First-principles data

[HISS] manganese metasilicate (R3̄), biaxially strained by +1.6% in the (0001) plane (remark: without LO-TO splitting): highest optical phonon frequency at Γ = 817 cm^-1
[DFT-HSE06] zinc telluride (P6₄22), ε_[0001] = +0.75%, uniaxial (remark: without LO-TO splitting): highest optical phonon frequency at Γ = 188 cm^-1 [observed: unstrained ZnTe (zinc blende, F-43m): highest zone-centre phonon = 177 cm⁻¹ (single crystal, 300 K, off-resonance Raman)]